| compound | symmetry | case | functional | remark | result | lab value |
|---|---|---|---|---|---|---|
| Li2TaNbO6 | R3 | - | GGA-PBEsol | doubtful | mean electron mass 1.19 m_e | - |
| Sr₂TiNbO₆ | P4/mmm, No. 123 | uniaxially strained by -3% along [100] | SevenNet-0 (machine-learned potential) | - | energy relative to the unstrained cell 10.29 meV/atom; uniaxial stress, positive in tension -8.766 GPa | - |
| antiperovskite Sc₃InN | Pm3̄m, No. 221 | - | PET-OMat-S (machine-learned potential) | - | volume 17.9 Å³/atom | volume = 17.60 Å³/atom (diffraction) |
| Co₃NiSi₈ | I4/mmm, No. 139 | -2% biaxial strain parallel to (001) | GGA-PBE | - | lattice constant a 5.279 Å; lattice constant c 11.02 Å; density 4.978 g/cm³; mean distance to the nearest neighbour 2.314 Å; shortest distance from Co to its first shell of neighbours 2.312 Å; longest distance from Co to its first shell of neighbours 2.317 Å | - |
| 4H-SiC | P6₃mc, No. 186 | +2.4% biaxial strain parallel to (0001) | WC | - | energy relative to the unstrained cell 20.00 meV/atom; mean in-plane stress, positive in tension 13.02 GPa | - |
| HfRu | Pm3̄m, No. 221 | in the unit cell of HfCo | GGA-PBEsol | doubtful | elastic constant C12 203.3 GPa; Poisson's ratio (Hill average) 0.314 | - |
| ScNaF₄ | R3̄m, No. 166 | uniaxially strained by +1.6% along [0001] | GLLB-SC | doubtful | hole mass (harmonic mean over directions) 2.872 m_e | - |
| Mo2SeTe3 | Imm2 | - | DFT-LDA | - | energy of formation -0.33 eV/atom | - |
| hexagonal GaN | - | - | DFT-LDA | - | volume 11.1 Å³/atom | volume = 11.52 Å³/atom (diffraction) |
| SiO₂ | P6₃22, No. 182 | - | BKS (force field) | - | volume 16.9 Å³/atom | SiO2 (P3121): volume = 12.58 Å³/atom (diffraction) |
| FeCo9 | P-6m2 | +4.5% uniaxial strain along [1-100] | GGA-PBE | - | volume 11.1 Å³/atom | - |
| zinc-blende GaAs | - | - | PBE0@PBE | - | calculated smallest direct gap 1.523 eV | band gap = 1.4 eV (cubic, 298 K) |